Computed values

AgMoZr₆ [C2/m], (100) slab, film thickness 11.6 Å by DFT (PBEsol) -> theoretical bandgap 0.00 eV
AgBiW2O8 [I-4], neutral O interstitial, 24-atom cell by HSE06 hybrid DFT -> theoretical largest spacing between adjacent energy levels near the Fermi level 2.762 eV, theoretical energy gap between occupied and unoccupied states 0.921 eV
CuRuTa [I4mm] by DFT (PBEsol) -> density of states N(E) averaged over approximately E_F ± 0.4 eV 0.594 states/eV per atom
Ga₂Mo₃TiC₂ [P3m1], (11-20) slab, film thickness 7.6 Å by HSE06 hybrid DFT -> density of states N(E) averaged over approximately E_F ± 0.2 eV 0.397 states/eV per atom
GdAlO3 perovskite [Pnma], Ni substituting for Al, 1 in 8 by DD-PBE0 (remark: doubtful) -> theoretical largest spacing between adjacent energy levels near the Fermi level 2.897 eV; vs lab value: undoped GdAlO3 (Pnma): optical gap 7.08 eV (host exciton energy)
V₃B₃C [Cmcm], (001) slab, film thickness 4.4 Å by DFT (PBEsol) -> density of states N(E) averaged over approximately E_F ± 0.2 eV 0.568 states/eV per atom
Ga₃In₃STe₅, point defect Te_S⁰ in a sheet, 60-atom cell, μ_i = μ_i(pure element) by r²SCAN-L (remark: doubtful: it includes the strain energy of another functional's geometry) -> ΔE_f 0.33 eV
LaYAuZn [P4mm], (110) surface, 7.7 Å film by SCAN+rVV10 -> theoretical bandgap 0.00 eV
Zn₄Ag₄TaSc₇ [I4/mmm], intermediate defect pair by r2SCAN meta-GGA -> d_min(Ta–Ta) 3.294 Å
Al₅S₈ [F-43m], point defect C_S (3-fold site), site fraction 1/32 by r2SCAN meta-GGA -> lattice constant a 10.03 Å, average distance from the dopant site to its 3 nearest neighbors 1.821 Å, per-atom volume change ΔV/V_0 4.322 %
SrBa₂Cl₆ [Immm] by DFT (PBEsol) (remark: doubtful) -> hole effective mass (harmonic mean over directions) 1.149 m0
hexagonal LiO, point defect Ta_Li (site 2 of 2), site fraction 1/16 by DFT (PBEsol) (remark: doubtful) -> substitutional energy -6.89 eV
ZnNiPt₂ [I4/mmm], (100) slab, film thickness 3.9 Å by DFT (PBEsol) -> surface formation energy 2.08 J m-2
CaLa2HfO6 [R3], Bi substituting for Hf, 1 in 4 by DFT (PBEsol) (remark: doubtful: two programs disagree under PBEsol) -> substitutional energy 8.11 eV
double perovskite CoFeLa₂O₆ [R-3], point defect Sn_Co, site fraction 1/4 by DFT (PBEsol) (remark: doubtful) -> total spin magnetic moment of the cell 19 μ_B
HfAgGe2 [P4/nmm] by DFT (PBEsol) -> volume 17.3 Å3/atom
Al₅Ga₄Zn [P2/m], (110) slab, film thickness 6.1 Å by HSE06 hybrid DFT -> E_vac − E_F 4.39 eV
V₂MgSe₄ [C2/m] by r2SCAN meta-GGA -> density of states N(E) averaged over approximately E_F ± 0.2 eV 0.459 states/eV per atom
Co3PdNi [R3m], Fe substituting for Co (next to 9 Co and 3 Ni), 4.76% Fe by DFT (PBEsol) -> lattice constant a 2.542 Å, unit-cell edge length c 30.65 Å, average distance from the dopant site to its 12 nearest neighbors 2.511 Å, per-atom volume change ΔV/V_0 0.160 %
cation-ordered rock-salt NbLi₃O₄, point defect Ga_Nb, site fraction 1/4 by TASK -> total spin magnetic moment of the cell 2.001 μ_B, largest single-site spin moment (m_max) 0.556 μ_B
BaPdO3 [P63mc], (10-10) surface, 19.6 Å film by HSE06 hybrid DFT -> theoretical bandgap 3.27 eV
sulvanite NbCu₃Te₄, point defect Zr_Nb, site fraction 1/4 by HSE06 hybrid DFT -> theoretical largest spacing between adjacent energy levels near the Fermi level 1.536 eV, theoretical energy gap between occupied and unoccupied states 0.000 eV
Zn₃Mg₃Se₄Te₂ [P3m1], point defect Sb_Te (site 1 of 2), site fraction 1/6 by r2SCAN meta-GGA (remark: doubtful: the moment doesn't fit the electron count, so bands are partly filled on this k-mesh) -> theoretical largest spacing between adjacent energy levels near the Fermi level 0.912 eV, theoretical energy gap between occupied and unoccupied states 0.000 eV
AuPd₂Pt [R-3m], (11-20) slab, film thickness 11.1 Å by r²SCAN+SOC -> E_vac − E_F 4.95 eV
Hf₂La₂O₅Se₂ [I4/mmm], (101) slab, film thickness 8.0 Å by HSE06 hybrid DFT -> electron affinity 1.68 eV
GaRu₄Sc₅ [P4/mmm], (101) slab, film thickness 9.4 Å by HISS (remark: doubtful: it includes the strain energy of another functional's geometry) -> surface formation energy 2.22 J m-2
ordered Ba₀.₅Ca₀.₅CuSi [P-3m1] by AM05 -> c33 61.12 GPa, c44 35.63 GPa, Poisson's ratio (Hill) 0.294, polycrystalline longitudinal sound velocity 4.668 km s⁻¹, transverse sound velocity v_t of the polycrystalline aggregate 2.523 km s⁻¹, θ_D^el 300.1 K
Pd2AgCu5 [I4/mmm], neutral Ag vacancy, 32-atom cell, from the pure elements by r²SCAN+D3(BJ)-ATM -> ΔE_f 1.04 eV
Ti₄SiBi₂ [I4/mcm] by DFT (PBEsol) (remark: without LO-TO splitting) -> highest optical phonon frequency at Γ 472 cm^-1
Rh₆MgSi₄ [P-6m2], point defect Va_Si⁰ (9-fold site), 33-atom cell, μ_i = μ_i(pure element) by r2SCAN meta-GGA -> ΔE_f 4.90 eV
Zr₄O [R-3], point defect Va_O⁰ (site 1 of 2), supercell of 30 atoms by DFT (PBEsol) -> density of states N(E) averaged over approximately E_F ± 0.4 eV 0.737 states/eV per atom
Ga₄AgCuAs₂Te₄ [C222] by MS2 (remark: doubtful: the gap is so narrow that the bands may be crossed or inverted) -> theoretical bandgap 0.09 eV